Formula	Symmetry	System	lab value	Theory	Remark	Result
CrTa11	Cmmm	biaxially strained by +2.4% in the (001) plane, cell otherwise fixed	-	DFT-PBEsol	-	electronic DOS in a window of about ±0.4 eV centered on the Fermi energy 1.309 states/eV per atom; ΔE vs. the undeformed cell 26.68 meV per atom; average in-plane normal stress (+ tensile, − compressive) 9.847 GPa
Mn2Ge	P6_3/mmc	non-spin-polarized	-	optB88-vdW	-	electronic DOS in a window of about ±0.4 eV centered on the Fermi energy 1.970 states/eV per atom; E − EFM (FM-initialized reference) 270.6 meV per Mn atom
Zn10Au3CuMg2	Cm	-	-	DFT (r2SCAN)	-	electronic DOS in a window of about ±0.4 eV centered on the Fermi energy 0.261 states/eV per atom
PdPt3Se8	R-3m	sheared by +3.6% between the [11-20] and [0001] axes	-	r2SCAN-L	-	electronic DOS in a window of about ±0.4 eV centered on the Fermi energy 0.151 states/eV per atom
Co3Cu2AgSb6	R-3	on the lattice of Co3AgPd2Sb6	-	DFT-PBEsol	-	electronic DOS in a window of about ±0.4 eV centered on the Fermi energy 0.626 states/eV per atom
Ni6Pd2Sn3Sb	Pmm2	-	-	vdW-DF-cx	-	electronic DOS in a window of about ±0.4 eV centered on the Fermi energy 0.647 states/eV per atom
IrUSi2	Immm	-	-	PBEsol+SOC	doubtful	electronic DOS in a window of about ±0.4 eV centered on the Fermi energy 1.373 states/eV per atom; maximum site-projected spin moment 1.277 μ_B; magnitude of the largest atomic orbital magnetic moment 2.025 μ_B
ScICl	C2/m	-	-	HSE06+D3(BJ)	-	electronic DOS in a window of about ±0.4 eV centered on the Fermi energy 0.558 states/eV per atom
ordered Hf0.5Zr0.5Pt6In	I4/mmm	biaxially strained by +4.5% in the (110) plane, cell otherwise fixed	-	hybrid DFT (HSE06)	-	electronic DOS in a window of about ±0.4 eV centered on the Fermi energy 0.417 states/eV per atom; ΔE vs. the undeformed cell 84.61 meV per atom; average in-plane normal stress (+ tensile, − compressive) 16.49 GPa
CrPdNi6	P4/mmm	-	-	DFT-PBEsol	-	electronic DOS in a window of about ±0.4 eV centered on the Fermi energy 1.539 states/eV per atom; maximum site-projected spin moment 1.016 μ_B
cobalt metagermanate (CoGeO3)	R32	spin-polarized, FM	CoGeO3 (C2/c): ordered moment = 2.86 μB (single crystal, for Co, 3 K, single-crystal neutron diffraction)	BEEF-vdW	-	electronic DOS in a window of about ±0.4 eV centered on the Fermi energy 0.393 states/eV per atom; spin polarisation near the Fermi level -71.76 %; maximum site-projected spin moment 2.583 μ_B
MoW5Ta6	Immm	-	-	r2SCAN+rVV10	-	electronic DOS in a window of about ±0.4 eV centered on the Fermi energy 0.729 states/eV per atom